cubic CsAg [F-43m] | PBE | enthalpy of formation: 0.2 eV per atom
orthorhombic NiMn2(BO3)2 [P2_12_12] | r2SCAN | enthalpy of formation: -2.1 eV per atom
monoclinic NaBSe2 [C2/m] | r2SCAN | enthalpy of formation: -0.6 eV per atom
monoclinic Na2Ni2MnCl8 [C2/m] | r2SCAN+U | enthalpy of formation: -1.5 eV per atom
tetragonal Pb4CuO5 [P4] | r2SCAN+rVV10 | V/N: 21 Å³/atom
hexagonal Mn2SnBi [P-6m2] | r2SCAN | highest magnetic moment on any atom: 3.87 μB | saturation magnetization: 0.92 T | absolute DOS spin polarization at EF: 36 % | energy by which FM order is favored over the best competing order: 22.6 meV per magnetic atom
cubic Na4GeO4 [P-43m] | PBEsol | enthalpy of formation: -1.4 eV per atom
trigonal Na2PdC2 [P-3m1] | HSE06 | theoretical direct gap Eg^dir: 1.72 eV [observed: smallest direct gap = 2.09 eV (powder, diffuse reflectance)]
orthorhombic NiMo2O6 [Pnnm] | r2SCAN+U | D_calc: 5.82 g/cm³ | decomposition energy ΔEd (compound minus competing phases): 11 meV/atom
orthorhombic LiOsO3 [Pnna] | r2SCAN | D_calc: 7.68 g/cm³ | decomposition energy ΔEd (compound minus competing phases): 20 meV/atom | energy of cohesion: 5.14 eV per atom
tetragonal RuVO4 [I4_1md] | r2SCAN | theoretical electronic band gap: 0.0 eV
rhombohedral ScTiO3 [R32] | r2SCAN | D_calc: 4.23 g/cm³ | decomposition energy ΔEd (compound minus competing phases): 64 meV/atom | energy of cohesion: 6.89 eV per atom